Simulation summary

According to r2SCAN+rVV10, Sc2RhIn in Fm-3m has a hyperbolic bandwidth of 0.00 eV, a C* of 17, a L* value of 62, a CIELAB a* of 0.00, a b* value of -17 and a minimum plasma energy over polarizations of 4.91 eV.
At the DFT-HSE06 level, ZnIn2SnO6 in R3 shows a computed smallest direct band-gap energy E_g,dir of 3.05 eV and a computed SOC-corrected band gap of 3.02 eV.
According to DFT-r2SCAN, Lu2ZrO5 in C2/c has a high-frequency dielectric constant ε_∞ (r2SCAN) of 4.06.
According to DFT-r2SCAN, Sb3AsS6 in Pmn21 has a high-frequency dielectric constant ε_∞ (r2SCAN) of 11.39.
At the Boltzmann equation in r2SCAN+rVV10, with Pd's mass set to 4 level, Hf4PdC3 in P63/mmc (temperature: 300, grain: 20, mass of: Pd, mass: 4.0) (remark: without scattering by electrons; metallic, and in good metals electrons carry most of the heat; the lattice part leaves out scattering by electrons, so may be too high) shows an average lattice thermal conductivity at 300 K (BTE, r2SCAN) with the atomic mass of one element changed of 23.46 W/(m·K), a lattice thermal conductivity along the most conductive direction at 300 K (BTE, r2SCAN, atomic mass of one element changed) of 30.78 W/(m·K), a lattice thermal conductivity along the least conductive direction at 300 K (BTE, r2SCAN, one element's atomic mass modified) of 8.80 W/(m·K), a ratio of maximum to minimum directional lattice thermal conductivity at 300 K from the Boltzmann transport equation with r2SCAN and an altered atomic mass for one element of 3.50, a r2SCAN BTE isotope-pure κ_ph at T = 300 K, averaged over directions, with one element assigned a different mass of 25.37 W/(m·K) and a κ_L along a at 300 K (BTE, r2SCAN, one element's mass modified) of 30.78 W/(m·K).
According to DFT-HSE06, ZnAlSbTe in R3m has a computed smallest direct band-gap energy E_g,dir of 2.00 eV, a computed SOC-corrected band gap of 1.75 eV, a volumetric mass density of 4.86 g/cm3 and an energy relative to competing phases of 11 meV per atom.
At the DD-RSH-CAM with spin-orbit coupling level, Zn2(BO3)(OH) in P21 shows a computed energy band gap of 7.66 eV. Experiment gives it a band gap of 5.33 eV (powder, 295 K, diffuse reflectance).
According to DFT-r2SCAN, a (111)-oriented surface of Ta3Ru4Cu in Pmmm has a specific surface energy of 2.75 J m-2.
At the perturbation theory (r2SCAN) level, CaCd2S3 in Imm2 shows a high-frequency dielectric constant used as input to AMSET of 4.6.
At the r2SCAN+rVV10 level, zinc blende GaP shows a magnetic moment per atom of 0.00 Bohr magnetons per atom.
At the r2SCAN+U level, Mg3FeSi2O8 in Pmc21 shows a formation energy per atom of -2.92 eV/atom.
According to DFT-r2SCAN, Ni5Si3 in P63/mcm has a formation energy per atom of -0.48 eV/atom.
At the DFT-HSE06 level, Al4AsP3 in P-43m shows a computed smallest direct band-gap energy E_g,dir of 1.96 eV, a computed SOC-corrected band gap of 1.91 eV, a volumetric mass density of 2.71 g/cm3 and an energy relative to competing phases of 6 meV per atom.
According to perturbation theory (r2SCAN), MgZnSe2 in P-4m2 has a high-frequency dielectric constant used as input to AMSET of 5.2.
At the HSE06+D3 level, AgCuZnSnTe4 in I-4 shows a computed smallest direct band-gap energy E_g,dir of 0.60 eV, a computed SOC-corrected band gap of 0.36 eV, a volumetric mass density of 6.21 g/cm3 and an energy relative to competing phases of 38 meV per atom.
According to AMSET (on r2SCAN's bands), SbSiSe in Pnna has an electron mobility in the photodiode of 15.2 cm2/V·s and a μ_p in the photodiode of 12.5 cm2/V·s.
At the r2SCAN+U+rVV10 level, Y3VO6 in R-3 shows a relative weight of four-phonon processes in the scattering of heat-conducting phonons at 300 K (r2SCAN+U Boltzmann transport) of 2.0 % and a phonon mean free path at 50% cumulative lattice thermal conductivity at 300 K (BTE, r2SCAN+U) of 28.9 nm.
At the the Boltzmann equation for a metal (r2SCAN, scaled by Ziman's formula, with PBEsol's spin-orbit correction) level, Sn5Te6 in C2/m shows a ρ_ph(77 K) from Ziman's formula (r2SCAN, with any SOC correction) of 32.16 uOhm cm.
At the r2SCAN+rVV10 level, Sr4Mo3O10 in I4/mmm shows a modulus of rigidity of 81 GPa and a tensile modulus of 210 GPa.
At the r2SCAN+rVV10 level, Ca7Bi3O2 in I4/mmm shows a mean atomic volume of 24.8 Å³/atom.
At the DFT-PBEsol level, ilmenite-type ZnGeO3 shows a magnetic moment per atom of 0.00 Bohr magnetons per atom.
At the r2SCAN+U with independent particles and r2SCAN+U's gap, where absorption reaches 1 per μm level, Ti2O3 in C2/c (remark: by direct transitions alone, 0.10 eV above the indirect gap) shows a photon energy at which the absorption coefficient reaches 1 μm⁻¹ of 0.96 eV.
According to DFT-r2SCAN, Y2Fe3Al in R-3m has a plasma frequency anisotropy ω_p,mid/ω_p,max along the principal axes of 0.83, a solar absorptance of a flat surface of 42 %, a luminous transmittance in daylight (10 nm film) of 21 %, a localized surface plasmon resonance quality factor −ε_1/ε_2 at 633 nm of 0.05, a reflectance (633 nm) of 55 % and a reflectance contrast between polarisations at 633 nm of 6 points.
According to r2SCAN+rVV10, Ag2TcCl6 in R-3 has a maximum local magnetic moment of 2.00 Bohr magnetons, a magnetization of 0.00 T and a lowest energy among non-FM spin configurations, referenced to FM of -16 meV per magnetic atom.